hexagonal Ta$_2$N (P$\bar{3}$1m), biaxially strained by -0.75% in the (0001) plane by PET-OMat-S (machine-learned potential) -> energy difference ΔE with respect to the unstrained lattice 2.030 meV atom⁻¹, half-trace of the in-plane stress tensor (compression negative) -3.253 GPa
LiO$_2$I (P4$_2$/ncm) by r2SCAN+D3(BJ) -> mean atomic volume 13.9 Å3/atom
C6H14AgN4O12 (P-1), +1% biaxial strain in the (001) plane by r²SCAN -> calculated E$_g$ 0.00 eV
ZrAl$_6$ (Fm$\bar{3}$m) by GGA-PBEsol -> formation enthalpy -0.19 eV per atom
Ti4Mo3 (Cm), at 5 GPa by HSE -> mean atomic volume 15.6 Å3/atom
CdZn$_3$Se$_3$Te (R3m) by GGA-PBEsol -> mean atomic volume 25.1 Å3/atom
TaAl$_6$ (C2/m) by HSE -> Debye temperature from elastic constants 357.6 K
K2PdH3Cl (Amm2) by SCAN -> mean atomic volume 18.6 Å3/atom
W$_2$Mo$_2$NbCrC$_6$ (Cm), biaxially strained by -2.4% in the (001) plane by HISS -> electronic DOS in a window of about ±0.4 eV centered on the Fermi energy 0.212 states/eV per atom, energy difference ΔE with respect to the unstrained lattice 32.58 meV atom⁻¹, half-trace of the in-plane stress tensor (compression negative) -22.33 GPa
β-As$_2$Te$_3$, biaxially strained by +0.75% in the (0001) plane by HSE06+D3 -> cell parameter a 4.053 Å, unit-cell edge length c 29.06 Å, crystallographic density D$_x$ 6.418 g/cm³, avg. NN distance r$_{NN}$ 2.842 Å, min. Te–1NN distance 2.812 Å, largest Te–ligand distance in the first coordination shell 2.963 Å [observed: unstrained As2Te3 (R-3m): a = 4.047, c = 29.492 Å (300 K, powder diffraction); unstrained As2Te3 (monoclinic, C2/m): density = 6 g/cm³ (single crystal, 293 K)]
Ga$_2$AlB$_2$As$_5$ (Cm), +1% biaxial strain in (010), no Poisson relaxation by AK13 -> hole effective mass (harmonic mean over directions) 0.240 m_0
Pb$_4$CdS$_3$Se$_2$ (R3m) by r²SCAN -> formation enthalpy -0.67 eV per atom
Ni$_5$Al (Pmmn) by HSE (remark: doubtful) -> mean atomic volume 11.2 Å3/atom
Sc$_2$Hf$_3$Fe (P6$_3$/mmc) by r²SCAN -> elastic stiffness coefficient c$_{33}$ 142.6 GPa, elastic stiffness coefficient c$_{44}$ 0.47 GPa, Poisson's ratio ν$_H$ in the Hill approximation 0.424
SrW$_2$Se$_6$ (C2/m) by r2SCAN-L -> absorption edge at α = 10 μm⁻¹ 0.906 eV, reflectivity R(λ = 589 nm) 31.01 %, 589 nm refractive index 2.932, k at 589 nm 1.240, 193 nm refractive index 1.716, k at 193 nm 1.547
L12 AuCu3 (Pm-3m) by MS2 -> electronic DOS in a window of about ±0.2 eV centered on the Fermi energy 0.282 states/eV per atom, avg. Fermi velocity v$_F$ 8.510 10⁵ m/s
BaCa2Pb (Cmcm) by GGA-PBEsol -> formation enthalpy -0.42 eV per atom
Sr$_2$FeO$_4$ (I4/mmm), ferromagnetic alignment by OFR2 -> net spin moment 0.49 μB/atom
LiYbTe$_2$ (Imma) by GGA-PBEsol -> average electron effective mass 0.28 m_0
Nb$_7$C$_2$N$_5$ (Immm), biaxially strained by -1% in the (010) plane by SCAN+rVV10 -> electronic DOS in a window of about ±0.4 eV centered on the Fermi energy 0.413 states/eV per atom
Ta$_7$Pd$_6$ (R$\bar{3}$m) by HSE -> mean atomic volume 16.4 Å3/atom
ZrB$_{12}$ (Fm$\bar{3}$m) by SevenNet-0 (machine-learned potential) -> formation enthalpy -0.27 eV per atom
MnCo$_2$Ge (Fm$\bar{3}$m), biaxially strained by -1.5% in the (001) plane by DFT-LDA -> electronic DOS in a window of about ±0.2 eV centered on the Fermi energy 0.414 states/eV per atom, avg. Fermi velocity v$_F$ 4.093 10⁵ m/s, spin polarization near the Fermi level 44.15 %, largest local spin magnetic moment μ$_{spin}$ 2.896 μ_B, MCA energy (positive for easy-axis anisotropy) 0.029 meV atom⁻¹, MAE density (easy axis if positive) 0.433 MJ/m³ [observed: unstrained MnCo2Ge (L21, Fm-3m): ordered moment = 3.6 μB (for Mn)]
TlVBr6 (F-43m) by GGA-PBEsol (remark: without LO-TO splitting) -> highest optical phonon frequency at Γ 219 cm^-1